{"compound": "Sn", "space_group": "Pm-3m", "method": "PBE+rVV10L", "volume per atom [Å³/atom]": 28.8, "lab value": "Sn (I41/amd): volume = 27.05 Å³/atom (diffraction)"}
{"compound": "ZnHfO3", "space_group": "R3c", "system": "+2% biaxial strain in the (11-20) plane", "method": "PBE", "volume per atom [Å³/atom]": 12.2}